Formula; Space group; System; observed; Theory; Remark; Result
trigonal P2Pd2Ta; P-3m1, trigonal; -; -; DFT-PBEsol; -; cell volume per atom 15.4 Å^3/atom
rhombohedral AlCHf2; R-3m, rhombohedral; -; -; PET-OMat-S (machine-learned potential); -; "elastic constant C44 75.12 GPa; Poisson's ratio (Voigt–Reuss–Hill average) 0.233; polycrystalline longitudinal sound velocity 5.003 km/s; transverse acoustic velocity vT in polycrystalline form 2.951 km/s; Debye temperature (elastic) 380.9 K"
Na2HfBr2I4; C2/m; -; -; PET-OMat-S (machine-learned potential); -; min. optical phonon freq. at Γ (imag. as negative) 22.20 cm⁻¹
3C-CSi; -; -; volume 10.35 Å³/atom (diffraction); CAM-B3LYP; -; cell volume per atom 10.3 Å^3/atom
trigonal Al4GaInP6; P3m1, trigonal; -3% equibiaxial strain in (0001); -; DFT-r2SCAN; -; "length of lattice vector a 3.801 Å; c-axis lattice parameter 19.54 Å; crystal density 3.249 g/cm^3; mean nearest-neighbour (NN) spacing 2.353 Å; shortest center-to-vertex distance in the In coordination polyhedron 2.452 Å; d_max from In to its first coordination shell 2.535 Å"
monoclinic Al2BN3; Cc, monoclinic; -; -; DFT-r2SCAN; -; "shortest center-to-vertex distance in the N coordination polyhedron 1.595 Å; d_max from N to its first coordination shell 1.909 Å"
rhombohedral Al2As4Bi3In5; R3m, rhombohedral; in the In5Al2As4Sb3 lattice; -; DFT-r2SCAN; -; "mean nearest-neighbour (NN) spacing 2.626 Å; mean distance d_avg of the 4 nearest atoms from the Bi site 2.769 Å"
monoclinic Cl5Fr2K3; C2/m, monoclinic; -; -; DFT-PBEsol; -; "min. optical phonon freq. at Γ (imag. as negative) 31.02 cm⁻¹; orientationally averaged electronic relative permittivity εr,∞ 2.490; direction-averaged n(0) 1.578"
V6Mo; R-3; +3% biaxial strain in the (0001) plane; -; DFT-r2SCAN; without LO-TO splitting; highest phonon wavenumber at q = 0 (without LO–TO splitting) 249 cm⁻¹
orthorhombic CaS2; Cmcm, orthorhombic; -; -; RPA@r2SCAN; -; formation energy per atom -1.54 eV per atom
cubic CoReRhSi; F-43m, cubic; -; -; DFT-r2SCAN; -; "average DOS within approximately ±0.2 eV of the Fermi level 0.638 states/eV per atom; average vF 3.456 10⁵ m/s; spin polarization P close to the Fermi level -16.79 %; largest on-site spin moment 1.884 μ_B"
monoclinic AuClCs3I2K; Pm, monoclinic; in the Cs3RbAuI2Cl lattice; -; DFT-HSE06; -; calculated minimum direct band gap 4.067 eV